B4N3P (P3m1) | PBE+D3(BJ) | unit-cell parameter a: 2.546 Å | mean nearest-neighbour (NN) spacing: 1.577 Å
c-BN | LDA (remark: without LO-TO splitting) | ω_max(Γ): 1077 1/cm [expt.: highest zone-centre phonon 1055 cm⁻¹ (zinc blende, UV Raman)]
BaSrZr2O6 (R3m) | r2SCAN | m_e*: 0.54 m0
AlB3N4 (C2/m, no. 12) | PBE+D3(BJ) | enthalpy of formation: -0.93 eV/atom
SnGe3 (P3m1, no. 156) | LDA | enthalpy of formation: 0.06 eV/atom
HfSnS2Se2 (P2/m), +3% biaxial strain in the (100) plane, other dimensions held | PBE+D3(BJ) | lowest optical phonon frequency at Γ (imaginary shown as negative): 38.28 1/cm
MgEuPb (Pnma) | PBE+U | unit-cell parameter a: 8.193 Å | cell length b: 4.974 Å | unit-cell parameter c: 8.946 Å
Cd2SnGeAs4 (Aem2, no. 39) | PET-OMat-S (machine-learned potential) | enthalpy of formation: -0.07 eV/atom
PdTa2S4Se2, sheet, +2% biaxial strain in its plane | PBEsol | electron work function: 5.56 eV
Cs2BiPO4 (C2, no. 5) | PBEsol | volume: 22.5 A^3/atom
Sr2ZrFeO6 (Fm-3m, no. 225) | SevenNet-l3i5 (machine-learned potential) | volume: 13.3 A^3/atom
AlInN2 (Cm, no. 8), +1.5% biaxial strain in the (001) plane | HSE06 | computed minimum vertical band gap: 2.313 eV [expt.: Al0.5In0.5N (alloy, wurtzite, P63mc): optical gap 2.56 eV (film, sputtered on sapphire, degenerate n-type 10^20-10^21 cm-3, Burstein-Moss shifted)]